Simulation summary

crystal, space group, system, theory, remark, result, experimental value
Ba2SnTiO6, Fm-3m, biaxially strained by -1% in the (001) plane, PBE, -, calculated smallest valence-to-conduction band gap at the same k-point 2.807 eV, -
titanium orthosilicate, Cmmm, -, HSE06, -, calculated bandgap 2.70 eV, -
ZrTiI8, C2, -0.5% biaxial strain in the (100) plane, PBE+D3(BJ), -, V/N 37.3 Å³ per atom, -
Co2CrFe3O8, R-3m, -, PBE, -, calculated bandgap 0.00 eV, -
CuPt-ordered In0.5Ga0.5Sb, -, biaxially strained by -2.4% in the (0001) plane, PBE, -, lattice strain perpendicular to the (0001) planes 1.245 %, -
MgCd2Te3, Cmc21, -, HSEsol, -, calculated smallest valence-to-conduction band gap at the same k-point 1.915 eV, -
NbW3S8, P-6m2, biaxially strained by -3% in the (0001) plane, PBE+D3(BJ), -, V/N 16.8 Å³ per atom, -
MnFePtPd, P4mm, -, r2SCAN, not the ground state, density of states N(E) averaged over approximately EF ± 0.2 eV 0.738 states/eV per atom; average Fermi velocity 3.335 10⁵ m/s; spin polarisation near the Fermi level -64.98 %; largest on-site spin moment 4.124 μB, -
CuAu-type Ga0.5In0.5P, -, -, PBEsol, doubtful, mean electronic dielectric constant ε∞ 11.32; polarization-averaged long-wavelength refractive index 3.364, -
Ga6AlAs7, R3m, +1.5% uniaxial strain along [1-100], PBEsol, -, average transverse strain -0.341 %, -
La2Ag4TlCd, P4/mmm, -, MACE-MPA-0 (machine-learned potential), -, E_f -0.29 eV per atom, -
ordered RbTa0.5Nb0.5O3, P4/mmm, -, LDA, -, isotropic shear modulus μ (Hill approximation) 134.1 GPa; VRH-averaged elastic modulus E 331.5 GPa; elastic modulus C11 448.9 GPa; elastic modulus C12 89.57 GPa; elastic modulus C13 89.47 GPa, -
Sr2CuWO6, Fm-3m, -, PBEsol, -, magnetic moment 0.10 μB/atom, -
Al3P2As, P3m1, -, r2SCAN, -, harmonic mean of the directional hole effective masses 0.335 m₀; isotropic shear modulus μ (Hill approximation) 49.36 GPa; VRH-averaged elastic modulus E 124.2 GPa; elastic modulus C11 160.5 GPa; elastic modulus C12 52.90 GPa, -
Co3PdPt2, P3m1, using the Co3PdNi2 cell parameters, r2SCAN, -, density of states N(E) averaged over approximately EF ± 0.2 eV 0.683 states/eV per atom; spin polarisation near the Fermi level -59.60 %; largest on-site spin moment 1.970 μB, -
barium titanium sulfide, P3m1, -, PBEsol, -, ρ_calc 4.074 g/cc; average nearest-neighbor distance ⟨dNN⟩ 2.562 Å; cell length a 4.309 Å; unit cell dimension c 7.131 Å; average nearest-neighbor distance at the 7-coordinate Ti site 2.582 Å, -
Ni9Al2Ge, P4/mmm, "+2.25% biaxial strain in the (100) plane, other dimensions held", SevenNet-l3i5 (machine-learned potential), -, E_strain 13.99 meV per atom; direction-averaged in-plane stress σip (positive for tension) 8.361 GPa, -
TiVC2, P4/mmm, -, AM05, doubtful: it includes the strain energy of another functional's geometry, E_f -0.71 eV per atom, -
MnCu2, Pnma, +4.5% uniaxial deformation along [100], PBE, -, longest Mn–neighbour distance in the first coordination sphere 2.739 Å; average transverse strain -1.607 %, -
bismoclite (bismuth chloride oxide), -, +2% uniaxial deformation along [001], r²SCAN+D4, -, V/N 19.0 Å³ per atom, unstrained BiOCl (P4/nmm): volume = 18.52 Å³/atom (diffraction)
RhPt2, P-3m1, biaxially strained by +0.75% in the (0001) plane, PBE, -, density of states N(E) averaged over approximately EF ± 0.2 eV 1.921 states/eV per atom; average Fermi velocity 3.518 10⁵ m/s; E_strain 1.744 meV per atom; direction-averaged in-plane stress σip (positive for tension) 2.781 GPa, -
GaAl2PAs2, P3m1, +1.5% axial strain along [0001] at fixed cross-section, PBE, -, "harmonic mean of the directional hole effective masses 0.173 m₀; E_strain 2.168 meV per atom; σ (uniaxial, tension positive) 2.092 GPa", -
Fe2Co5Ni, P4/mmm, -, PW91, -, magnetic moment 1.67 μB/atom, -
cobalt(II) chloride, -, "nanosheet, uniaxially strained by +1% along a shortest lattice vector", WC, -, E_vac − E_VBM 6.25 eV, -